With r2SCAN meta-GGA, we obtain for Sr4H5F3 (space group P-43m, No. 215) a longitudinal speed of sound in a polycrystal of 5.118 km/s, a transverse speed of sound in a polycrystal of 2.980 km/s and an elastic Debye temperature of 386.8 K. Calculations on CdCaNaAs (space group F-43m, No. 216) with PET-OMAD-S (machine-learned potential) yield a longitudinal speed of sound in a polycrystal of 3.732 km/s, a transverse speed of sound in a polycrystal of 2.072 km/s and an elastic Debye temperature of 239.5 K. Calculations on Cu4AgTi (space group F-43m, No. 216) with PET-OMat-S (machine-learned potential) yield a longitudinal speed of sound in a polycrystal of 5.067 km/s, a transverse speed of sound in a polycrystal of 2.743 km/s and an elastic Debye temperature of 382.9 K. With DFT (PBEsol), we obtain for SnPdCu2 (space group P4/mmm, No. 123) a longitudinal speed of sound in a polycrystal of 4.548 km/s, a transverse speed of sound in a polycrystal of 2.117 km/s and an elastic Debye temperature of 291.2 K. With HSE06 hybrid DFT, we obtain for GaKGeSeS3 (space group P1, No. 1) a longitudinal speed of sound in a polycrystal of 3.644 km/s, a transverse speed of sound in a polycrystal of 2.064 km/s and an elastic Debye temperature of 226.8 K. With DFT (PBEsol), we obtain for Zn2La4SrBaO10 (space group I422, No. 97) a longitudinal speed of sound in a polycrystal of 5.291 km/s, a transverse speed of sound in a polycrystal of 2.854 km/s and an elastic Debye temperature of 387.1 K. Calculations on GaPtNb (space group F-43m, No. 216) with PET-OMAD-S (machine-learned potential) yield a longitudinal speed of sound in a polycrystal of 4.793 km/s, a transverse speed of sound in a polycrystal of 2.442 km/s and an elastic Debye temperature of 310.7 K. Calculations on RbFeSe2 (space group I-4m2) with r2SCAN meta-GGA (remark: not the ground state; doubtful: it relaxed to a cell whose proportions differ from the given one's by over 8%) yield a longitudinal speed of sound in a polycrystal of 3.489 km/s, a transverse speed of sound in a polycrystal of 1.911 km/s and an elastic Debye temperature of 208.6 K. With DFT (PBEsol), we obtain for SrAgGa (space group Imm2) a longitudinal speed of sound in a polycrystal of 3.652 km/s, a transverse speed of sound in a polycrystal of 1.970 km/s and an elastic Debye temperature of 228.7 K. With DFT (PBEsol), we obtain for InZrSc2 (space group Pmmm, No. 47) a longitudinal speed of sound in a polycrystal of 4.752 km/s, a transverse speed of sound in a polycrystal of 2.647 km/s and an elastic Debye temperature of 312.6 K. With MACE-MPA-0 (machine-learned potential), we obtain for TiHf3CN3 (space group Pm-3m, No. 221) a longitudinal speed of sound in a polycrystal of 6.863 km/s, a transverse speed of sound in a polycrystal of 4.022 km/s and an elastic Debye temperature of 591.0 K. Calculations on Pt2Hf (space group Cmcm, No. 63) with DFT (PBEsol) yield a longitudinal speed of sound in a polycrystal of 3.826 km/s, a transverse speed of sound in a polycrystal of 1.605 km/s and an elastic Debye temperature of 211.4 K. With MACE-MPA-0 (machine-learned potential), we obtain for InAl5SbAs5 (space group Cm, No. 8) a longitudinal speed of sound in a polycrystal of 4.386 km/s, a transverse speed of sound in a polycrystal of 2.168 km/s and an elastic Debye temperature of 245.2 K. With DFT (PBEsol), we obtain for MoNbW8 (space group P-1, No. 2) a longitudinal speed of sound in a polycrystal of 5.347 km/s, a transverse speed of sound in a polycrystal of 2.893 km/s and an elastic Debye temperature of 383.1 K. Calculations on CoMoZrHf (space group P4mm, No. 99) with DFT (PBEsol) yield a longitudinal speed of sound in a polycrystal of 4.715 km/s, a transverse speed of sound in a polycrystal of 2.228 km/s and an elastic Debye temperature of 292.7 K. With PET-OMAD-S (machine-learned potential), we obtain for Mg3Ca (space group Fm-3m, No. 225) a longitudinal speed of sound in a polycrystal of 5.243 km/s, a transverse speed of sound in a polycrystal of 2.900 km/s and an elastic Debye temperature of 327.7 K. Calculations on Li2PdCu9 (space group P-3m1) with DFT (PBEsol) yield a longitudinal speed of sound in a polycrystal of 4.849 km/s, a transverse speed of sound in a polycrystal of 2.358 km/s and an elastic Debye temperature of 347.2 K. With DFT (PBEsol), we obtain for BaSrRu4Ge2AsP (space group Amm2) a longitudinal speed of sound in a polycrystal of 4.576 km/s, a transverse speed of sound in a polycrystal of 2.749 km/s and an elastic Debye temperature of 338.6 K. With DFT (PBEsol), we obtain for GaAlSb2 (space group Pmm2) a longitudinal speed of sound in a polycrystal of 4.364 km/s, a transverse speed of sound in a polycrystal of 2.485 km/s and an elastic Debye temperature of 268.1 K. With DFT (PBEsol), we obtain for TaNbMo (space group I4/mmm) a longitudinal speed of sound in a polycrystal of 5.095 km/s, a transverse speed of sound in a polycrystal of 2.442 km/s and an elastic Debye temperature of 319.7 K. With DFT (PBEsol), we obtain for Pt2Co3Cu (space group P2/m, No. 10) a longitudinal speed of sound in a polycrystal of 5.141 km/s, a transverse speed of sound in a polycrystal of 2.764 km/s and an elastic Debye temperature of 397.6 K. Calculations on YNi3Zn2 (space group Cmmm) with DFT (PBEsol) yield a longitudinal speed of sound in a polycrystal of 5.311 km/s, a transverse speed of sound in a polycrystal of 2.816 km/s and an elastic Debye temperature of 387.8 K. With DFT (PBEsol), we obtain for Ga2BaSeSTe2 (space group Ama2, No. 40) a longitudinal speed of sound in a polycrystal of 3.139 km/s, a transverse speed of sound in a polycrystal of 1.777 km/s and an elastic Debye temperature of 187.7 K. Calculations on Mg4SrRb (space group F-43m, No. 216) with PET-OMAD-S (machine-learned potential) yield a longitudinal speed of sound in a polycrystal of 3.928 km/s, a transverse speed of sound in a polycrystal of 2.293 km/s and an elastic Debye temperature of 236.7 K. With PET-OMAD-S (machine-learned potential), we obtain for BiIrTi (space group F-43m, No. 216) a longitudinal speed of sound in a polycrystal of 3.648 km/s, a transverse speed of sound in a polycrystal of 1.533 km/s and an elastic Debye temperature of 189.4 K. Calculations on InPt4Sr (space group F-43m, No. 216) with PET-OMat-S (machine-learned potential) yield a longitudinal speed of sound in a polycrystal of 3.576 km/s, a transverse speed of sound in a polycrystal of 1.697 km/s and an elastic Debye temperature of 211.7 K. With DFT (PBEsol), we obtain for Cd3BeTe3Se (space group R3m, No. 160) a longitudinal speed of sound in a polycrystal of 3.543 km/s, a transverse speed of sound in a polycrystal of 1.784 km/s and an elastic Debye temperature of 193.5 K. With HISS, we obtain for CaBa3Si8 (space group R32, No. 155) a longitudinal speed of sound in a polycrystal of 5.512 km/s, a transverse speed of sound in a polycrystal of 3.261 km/s and an elastic Debye temperature of 372.4 K. Calculations on CsCl-type PtSc with PET-OMAD-S (machine-learned potential) yield a longitudinal speed of sound in a polycrystal of 4.078 km/s, a transverse speed of sound in a polycrystal of 1.882 km/s and an elastic Debye temperature of 244.0 K. In the lab, it shows a Debye temperature of 227 K (CsCl type, calorimetric, extrapolated to 0 K). Calculations on AuCaLa3 (space group Pm-3m, No. 221) with MACE-MPA-0 (machine-learned potential) yield a longitudinal speed of sound in a polycrystal of 3.020 km/s, a transverse speed of sound in a polycrystal of 1.385 km/s and an elastic Debye temperature of 134.2 K. Calculations on RuTaSi (space group Cmcm, No. 63) with DFT (PBEsol) yield a longitudinal speed of sound in a polycrystal of 5.902 km/s, a transverse speed of sound in a polycrystal of 3.159 km/s and an elastic Debye temperature of 429.9 K. Experimentally, RuTaSi (orthorhombic TiFeSi type, Ima2) has a Debye temperature of 296 K (ceramic, calorimetric, low-temperature specific heat). With DFT (PBEsol), we obtain for K2CdF6 (space group Fm-3m) a longitudinal speed of sound in a polycrystal of 2.650 km/s, a transverse speed of sound in a polycrystal of 1.102 km/s and an elastic Debye temperature of 147.4 K.